pyrite-type FeSe2: theory against experiment

Lattice constant a. In the lab it is 5.776 Å (powder) and 5.786 Å (pyrite, single crystal, synthesised at 65 kbar, up to 0.05 Se deficiency per formula unit). Calculations give 5.692 Å with PBEsol and 5.714 Å with PBE+D3(BJ).

Density. Experiment gives 7.34 g/cm³ (dzharkenite, pyrite type, from X-ray cell). Calculations give 7.91 g/cm³ with LDA, 7.48 g/cm³ with r2SCAN+rVV10, 7.39 g/cm³ with r2SCAN, 7.7 g/cm³ with PBEsol and 7.613 g/cm³ with PBE+D3(BJ).